Computed values

crystal; space group; case; functional; remark; result; observed
HoPt2; Fd-3m; -; OFR2; -; average volume per atom 18.1 Å³/atom; volume = 18.23 Å³/atom (diffraction)
buetschliite (K2Ca(CO3)2); -; -; PBE+D3; -; "c33 50.7 GPa; c44 12.9 GPa; c66 40.9 GPa"; -
Cs2Ba3(P2O7)2; P212121, No. 19; -; B3LYP; -; theoretical energy gap 6.63 eV; -
monoclinic Li2CO3; -; -; MACE-MPA-0 (a learned potential that was trained on PBE), at its own relaxed structure and not DFT's; -; E_form -1.85 eV/atom; formation enthalpy = -1215.9 kJ/mol (298 K)
H-phase Ti2CS; -; -; r²SCAN; -; compression modulus 190 GPa; bulk modulus = 191 GPa (powder, synchrotron X-ray diffraction in a diamond anvil cell to 47 GPa)
Pb4FeSb6S14; P21/c; -; AM05; -; theoretical direct band gap 0.35 eV; -
baghdadite (Ca3ZrSi2O9); -; -; PBE+D3; of the electrons alone, at long wavelengths; "real part of the refractive index 1.82; double refraction 0.0286"; refractive index = 1.67 (baghdadite, at 589 nm, greatest principal value)
marcasite-type RuSb2; -; on the r2SCAN structure; B3LYP; -; theoretical direct band gap 1.30 eV; smallest direct gap = 0.79 eV (orthorhombic marcasite-type, single crystal, along c, infrared reflectivity)
chalcopyrite AgGaSe2; I-42d; -; OFR2; -; compression modulus 61 GPa; bulk modulus = 59.8 GPa (chalcopyrite)
Pb5S2I6; C2/m, No. 12; -; OFR2; -; E_form -0.66 eV/atom; -
Na2In2GeS6; Cc; -; LAK; -; theoretical direct band gap 2.91 eV; band gap = 3.17 eV (powder, 298 K, UV-vis diffuse reflectance)
B2 TiFe; -; -; PBE+D3; -; "P-wave velocity 7.13 km s⁻¹; S-wave velocity VS 3.94 km s⁻¹; Debye temperature (ΘD) 560 K"; Debye temperature = 529 K (CsCl type, Mossbauer lattice temperature from 78-295 K slope, bare Fe atom mass assumed, 57Fe Mossbauer recoil-free fraction)
Nb2CAs MAX phase; P63/mmc, No. 194; -; PBE+D3; -; "c33 355 GPa; c44 185 GPa; c66 118 GPa"; -
FeGe2; I4/mcm; -; PBE+D3; -; average volume per atom 13.9 Å³/atom; -
Zn2P2S6; C2/m, No. 12; -; rev-vdW-DF2; -; E_form -0.45 eV/atom; -
CoP; Pnma; -; PBE+U; -; "unit cell dimension a 5.053 Å; lattice parameter b 3.258 Å; lattice parameter c 5.577 Å"; a = 5.6 Å (oP8, on the paper's own axes)